Task: estimate the r²SCAN result for Bi4O7 (space group P-1) (+2% biaxial strain in the (001) plane).
Answer: static k value 36.9

Task: estimate the PET-OMat-S (machine-learned potential) result for ordered Sn0.5Ge0.5P0.5As0.5 (space group R3m, rhombohedral) (remark: without LO-TO splitting).
Answer: highest Γ-point phonon frequency 296 cm^-1

Q: What does r²SCAN give for gamma-MoC (space group P-6m2) (+1% biaxial strain in the (10-10) plane)?
A: The density of electronic states g(E) within roughly 0.2 eV on either side of the Fermi level is 0.198 states/eV per atom, the ⟨vF⟩ is 5.720 10⁵ m/s, the strain-induced change in total energy is 5.046 meV per atom and the average in-plane stress (tensile positive) is 7.827 GPa.

Task: estimate the r²SCAN result for BiVO4 (space group I41/a, tetragonal) (keeping the YVO4 lattice) (remark: without LO-TO splitting).
Answer: highest Γ-point phonon frequency 854 cm^-1
Experiment gives unstrained BiVO4 (C2/c) a highest zone-centre phonon of 831 cm⁻¹ (295 K, Raman scattering).

Task: estimate the mBJ result for ordered Mg0.125Cd0.25Zn0.625S (space group P3m1, trigonal) (keeping the MgCd2Zn5Se8 lattice).
Answer: computed smallest direct gap 2.842 eV

Q: What does r²SCAN give for CaMgS2 (space group P4/mmm, tetragonal)?
A: The me* is 0.35 m₀.

Task: estimate the SevenNet-l3i5 (machine-learned potential) result for Ni8Sn (space group I4/mmm, tetragonal) ((001) biaxial strain, ε∥ = +3%, ε⊥ = 0) (remark: without LO-TO splitting).
Answer: highest Γ-point phonon frequency 224 cm^-1

Task: estimate the sX-LDA result for LaSi2NbO8 (space group I-4m2).
Answer: computed band-gap energy 3.64 eV

Q: What does r2SCAN-L give for MgCd2Nd (space group Fm-3m, cubic)?
A: The volume is 25.2 Å³ per atom.

Q: What does r²SCAN give for Ba4Tl3InAs4 (space group Cm)?
A: The static k value is 16.6.

Task: estimate the HSE06 result for MgAgCl3 (space group P-31m) (-1.2% biaxial strain in the (11-20) plane).
Answer: computed band-gap energy 4.61 eV

Task: estimate the PBEsol+U result for wolframite-type NiWO4 ((001)-plane biaxial strain: +2%) (remark: not the ground state).
Answer: largest local magnetic moment (spin contribution) 1.781 μ_B
Experimentally, unstrained NiWO4 (P2/c) has an ordered moment of 2.25 μB (single crystal, for Ni, single-crystal neutron diffraction).

Task: estimate the HSE06 result for LiO (space group P42/mnm, tetragonal) (at p = 20 GPa).
Answer: computed smallest direct gap 5.925 eV
Experiment gives LiO (P63/mmc) at ambient pressure an optical gap of 3.0 eV (powder, 295 K, UV/Vis diffuse reflectance).

Task: estimate the PBEsol result for HfPtCuZn (space group F-43m) (on the lattice of TaPtCuZn) (remark: without LO-TO splitting).
Answer: highest Γ-point phonon frequency 186 cm^-1

Q: What does LAK give for WRu (space group R3, rhombohedral) (keeping the WMo lattice)?
A: The density of electronic states g(E) within roughly 0.2 eV on either side of the Fermi level is 0.878 states/eV per atom.

Task: estimate the SevenNet-0+D3(BJ) (machine-learned potential) result for Ge3Ga3Sb3Se2S (space group P31m).
Answer: volume 25.4 Å³ per atom

Task: estimate the HSE06 result for Hf6CNO (space group P312, trigonal) (-3% axial strain in the [1-100] direction).
Answer: computed band-gap energy 0.00 eV

Q: What does r²SCAN give for Mg6SSe2Te3 (space group Pm, monoclinic) ((100)-plane biaxial strain: -1.2%)?
A: The strain-induced change in total energy is 1.756 meV per atom and the average in-plane stress (tensile positive) is -0.809 GPa.

Q: What does PBEsol give for MgLuNS (space group P4/mmm, tetragonal)?
A: The hole effective mass (harmonic mean over directions) is 0.290 m₀, the polycrystalline shear modulus in the Voigt-Reuss-Hill approximation is 88.87 GPa, the E_Hill is 213.5 GPa, the C11 is 288.6 GPa and the C12 is 69.39 GPa.

Task: estimate the vdW-DF3-opt1 result for Hf2RhCu3 (space group P4mm) (at 16 GPa).
Answer: volume 13.8 Å³ per atom

Task: estimate the r2SCAN+D3(BJ) result for ordered Mg0.5Cd0.25Zn0.25Se0.25S0.75 (space group Cm, monoclinic).
Answer: me* 0.22 m₀

Q: What does r2SCAN+D3(BJ) give for Zr2TiPd3Zn6 (space group Imm2, orthorhombic)?
A: The density of electronic states g(E) within roughly 0.4 eV on either side of the Fermi level is 0.417 states/eV per atom and the TiPdZn2–ZrPdZn2 mixing energy (F-43m endmembers as reference) is -0.346 meV per atom.

Task: estimate the r²SCAN result for W2V3MoCr2 (space group I4mm).
Answer: formation energy 0.00 eV atom⁻¹

Q: What does PBEsol give for BeCdSe2 (space group Cm, monoclinic)?
A: The lowest Γ-point phonon frequency excluding acoustic modes (imaginary reported as negative) is 38.09 cm^-1, the direction-averaged optical dielectric constant is 7.017 and the orientationally averaged refractive index in the long-wavelength limit is 2.649.

Task: estimate the r²SCAN result for Sr2Li2CoO2S2 (space group I4/mmm, tetragonal) (+1.5% uniaxial deformation along [001], cell otherwise fixed).
Answer: density of electronic states g(E) within roughly 0.2 eV on either side of the Fermi level 0.223 states/eV per atom, spin polarisation in the vicinity of the Fermi level -75.89 %, largest local magnetic moment (spin contribution) 2.203 μ_B, strain-induced change in total energy 0.803 meV per atom and σ_uniaxial (tensile > 0) 1.348 GPa

Task: estimate the r²SCAN result for Pd2B (space group Pnnm, orthorhombic) ((100)-plane biaxial strain: -3.6%).
Answer: volume 12.4 Å³ per atom
Experiment gives unstrained Pd2B (Pnnm) a volume of 12.47 Å³/atom (diffraction).

Q: What does HSE06 give for Mg6HgSe3Te4 (space group R3m, rhombohedral)?
A: The computed smallest direct gap is 1.574 eV.

Task: estimate the TM result for B11 TiCu (strained +3% in shear between [100] and [001]).
Answer: density of electronic states g(E) within roughly 0.2 eV on either side of the Fermi level 0.611 states/eV per atom, ⟨vF⟩ 3.751 10⁵ m/s, strain-induced change in total energy 4.103 meV per atom and shear stress τ 2.906 GPa

Task: estimate the MS0 result for NiAs-type MgSe (space group P63/mmc) (+1.5% biaxial strain in the (0001) plane).
Answer: strain-induced change in total energy 4.212 meV per atom and average in-plane stress (tensile positive) 2.230 GPa

Task: estimate the PBEsol result for Ir2Si (space group Fm-3m, cubic).
Answer: volume 14.6 Å³ per atom

Q: What does r²SCAN give for Ga5PAs4 (space group I-4m2) (+1.6% biaxial strain in the (001) plane) (remark: without LO-TO splitting)?
A: The highest Γ-point phonon frequency is 348 cm^-1.

Q: What does LDA give for TiNiSi4 (space group R-3m, rhombohedral)?
A: The lowest Γ-point phonon frequency excluding acoustic modes (imaginary reported as negative) is 158.3 cm^-1.